| Crystal | Symmetry | Method | Mean atomic volume [Å³/atom] | lab value |
|---|---|---|---|---|
| monoclinic Ca4La3YIr4Zn4 | C2 | r2SCAN | 24.1 | - |
| hexagonal titanium(II) telluride | P-6m2 | HSE06 | 20.6 | TiTe (P63/mmc): volume 20.34 Å³/atom (diffraction) |
| hexagonal MgHf4InN2 | P-6m2 | PET-OMat-S (machine-learned potential) | 17.2 | - |
| orthorhombic Cu5Hg2Ga | Fmmm | HSE06 | 14.6 | - |
| monoclinic K2RuBr6 | C2/m | PET-OMat-S (machine-learned potential) | 32.6 | - |
| monoclinic CdHg4S2Se3 | Cm | r2SCAN | 28.1 | - |
| cubic Ti4Rh4AsP3 | P-43m | TPSS | 16.0 | - |
| monoclinic copper zinc tin sulphide | C2 | r2SCAN | 19.8 | Cu2ZnSnS4 (I-4): volume 20.02 Å³/atom (293 K, diffraction) |
| Mg3RuPd2In3 | P-62m | r2SCAN | 18.5 | - |
| WO3 | P6322 | PBEsol | 11.9 | WO3 (P21/c): volume 13.22 Å³/atom (diffraction) |
| rhombohedral Co5Pd3 | R3m | PBEsol | 12.2 | - |
| hexagonal Hf3Zr3GeSi2 | P-62m | HSE06 | 19.5 | - |